First-principles data

With DFT-PBEsol, we obtain for CoNiGe2Si2 (space group R3m) a density of states within about 0.2 eV of the Fermi energy of 0.225 states/eV per atom.
With DFT (LDA), we obtain for rhombohedral Bi2Te3 a mean atomic volume of 33.1 Å³ per atom. Measurements on it find a volume of 33.87 Å³/atom (diffraction).
With DFT-PBEsol, we obtain for MoNbB2 (space group No. 38) (remark: without LO-TO splitting) a top zone-centre optical mode of 661 cm-1.
With DFT-r2SCAN, we obtain for Hg4Sr2Ba (space group No. 71) (biaxial ε_∥ = -3%, (001) plane) a first-shell Ba bond distance (max.) of 3.890 Å and a (001) out-of-plane strain of 3.152 %.